Simulation summary

ordered In0.5Ga0.5P0.5As0.5 [R3m], -1% biaxial strain parallel to (0001) / GFN1-xTB (tight binding) (remark: without LO-TO splitting) / maximum zone-center phonon frequency (no LO-TO splitting): 322 cm^-1
LiRu2CuO6 [R32] / MACE-MPA-0 (machine-learned potential) (remark: without LO-TO splitting) / maximum zone-center phonon frequency (no LO-TO splitting): 627 cm^-1
cubic BaZrO3 [Pm-3m], +2% (110) biaxial strain, out-of-plane dimension fixed / GGA-PBEsol (remark: without LO-TO splitting) / maximum zone-center phonon frequency (no LO-TO splitting): 465 cm^-1; vs experiment: unstrained BaZrO3 (cubic perovskite, Pm-3m): highest zone-centre phonon 520 cm⁻¹ (ceramic, IR spectroscopy)
blue gold (AuIn2) / AM05 (remark: without LO-TO splitting) / maximum zone-center phonon frequency (no LO-TO splitting): 132 cm^-1
ZrGeSiO6 [P2] / rigid-ion Morse (force field) (remark: without LO-TO splitting) / maximum zone-center phonon frequency (no LO-TO splitting): 1073 cm^-1
Pb3Si [P-4m2] / DFT-LDA (remark: without LO-TO splitting) / maximum zone-center phonon frequency (no LO-TO splitting): 289 cm^-1
Mg4SiGe [P4/mmm] / PET-MAD-S 1.6+D3(BJ) (machine-learned potential) (remark: without LO-TO splitting) / maximum zone-center phonon frequency (no LO-TO splitting): 347 cm^-1
MoTe2 [Pnnm] / PET-OMat-S (machine-learned potential) (remark: without LO-TO splitting) / maximum zone-center phonon frequency (no LO-TO splitting): 231 cm^-1; vs experiment: MoTe2 (P63/mmc): highest zone-centre phonon 290 cm⁻¹ (micro-Raman)
rock-salt YAs [Fm-3m] / r²SCAN (remark: without LO-TO splitting) / maximum zone-center phonon frequency (no LO-TO splitting): 177 cm^-1
ordered AlP0.5As0.5 [R3m] / GGA-PBEsol (remark: without LO-TO splitting) / maximum zone-center phonon frequency (no LO-TO splitting): 439 cm^-1
K2Sb2TiS6 [P-3] / GGA-PBEsol (remark: without LO-TO splitting) / maximum zone-center phonon frequency (no LO-TO splitting): 310 cm^-1
MgSc2ZrO6 [P21/c] / MACE-MPA-0 (machine-learned potential) (remark: without LO-TO splitting) / maximum zone-center phonon frequency (no LO-TO splitting): 672 cm^-1
LiSe2O2Cl [Imm2] / PBE+D3(BJ) (remark: without LO-TO splitting) / maximum zone-center phonon frequency (no LO-TO splitting): 841 cm^-1
PbTe [P63/mmc], -4.5% (0001) biaxial strain, out-of-plane dimension fixed / CHGNet 0.3.0 (machine-learned potential) (remark: without LO-TO splitting) / maximum zone-center phonon frequency (no LO-TO splitting): 104 cm^-1; vs experiment: unstrained PbTe (rocksalt, Fm-3m): highest zone-centre phonon 25.81 cm⁻¹ (single crystal, 100 K, inelastic neutron scattering)
LiHTa2O6 [R3] / GGA-PBEsol (remark: without LO-TO splitting) / maximum zone-center phonon frequency (no LO-TO splitting): 1174 cm^-1
LuScGa6N8 [C2/m] / PET-OMat-S (machine-learned potential) (remark: without LO-TO splitting) / maximum zone-center phonon frequency (no LO-TO splitting): 681 cm^-1